Task: estimate the DD-RSH-CAM with spin-orbit coupling result for ordered Ga1.5Al0.5O3 [R-3].
Answer: computed band-gap energy 6.81 eV
In the lab, Ga1.5Al0.5O3 (alloy, monoclinic beta, C2/m) shows a band gap of 5.15 eV (film, XPS energy loss onset).

Q: What does r2SCAN+U give for Ca24Co5CrO36 [P-3]?
A: The computed band-gap energy is 1.04 eV.

Q: What does HSE06 give for InSbSe [C2/m]?
A: The computed band-gap energy is 0.40 eV.

Task: estimate the r²SCAN result for Y3C5 [P4/mmm].
Answer: computed band-gap energy 0.00 eV

Q: What does evGW0 give for Cd4BeTe5 [I-4]?
A: The computed band-gap energy is 2.27 eV.

Q: What does HSE06 give for Ca2Ni6SiC [R-3m]?
A: The computed band-gap energy is 0.00 eV.

Q: What does HSE06 give for MgB2C2 [Ibam] (NM calculation)?
A: The computed band-gap energy is 1.30 eV.

Q: What does HSE06 give for LaNb(PO4)2(SO4) [Cc]?
A: The computed band-gap energy is 4.06 eV.

Task: estimate the r2SCAN+rVV10 result for wurtz-kesterite CZTS.
Answer: computed band-gap energy 0.52 eV

Q: What does HSE06 give for Ba4Sn11IrO16 [P1]?
A: The computed band-gap energy is 2.13 eV.

Q: What does HSE06 give for ordered Ge0.75Si0.25Te [Pmn21]?
A: The computed band-gap energy is 0.50 eV.

Q: What does HSE06 with spin-orbit coupling give for In2BiSe [I41/amd]?
A: The computed band-gap energy is 0.00 eV.

Q: What does HSE06 give for Cu12OsO4(PO4)3 [P1]?
A: The computed band-gap energy is 0.94 eV.

Q: What does DD-RSH-CAM with spin-orbit coupling give for LaHf2F11 [Ibam]?
A: The computed band-gap energy is 13.16 eV.

Q: What does HSE06 give for BeSnP2 [I-42d]?
A: The computed band-gap energy is 1.62 eV.

Task: estimate the HSE06 result for MgV4O8 [Imm2].
Answer: computed band-gap energy 2.11 eV